Computed values

When Ba2WO5 (Pnma) (+1.5% isotropic strain within the (001) plane) is calculated with HSE06, the theoretical smallest direct gap is 4.377 eV, the energy relative to the unstrained cell is 2.371 meV/atom and the mean in-plane stress, positive in tension is 1.843 GPa. In the lab, unstrained Ba2WO5 (Pnma) shows a band gap of 3.9 eV (powder, UV-vis diffuse reflectance). When Kr (krypton) (Fm-3m) is calculated with DD-r²SCANH, the theoretical smallest direct gap is 12.14 eV. Experiment gives Kr (solid, Fm-3m) a band gap of 11.7 eV.